DFT results

compound, space group, case, theory, V/N [Å³/atom], expt.
SrSn2As2, C2/m, -, r2SCAN+rVV10, 27, SrSn2As2 (R3m): volume 27.27 Å³/atom (diffraction)
CsPbO6I, P312, -, HSE06, 19, -
TiGaSi, Cmcm, -, HISS, 15, -
Hf2Sn, Fmmm, -, optB88-vdW, 22, -
SnSSe, P-3m1, -, r2SCAN+D3(BJ), 25, -
RbKPdBr4, Pmmm, at 1.5 GPa, r2SCAN, 33, -
Sc6Se5S, P-62m, -, r2SCAN, 20, -
In7PAs6, R3m, at a pressure of 4 GPa, r2SCAN+D3(BJ)-ATM, 26, -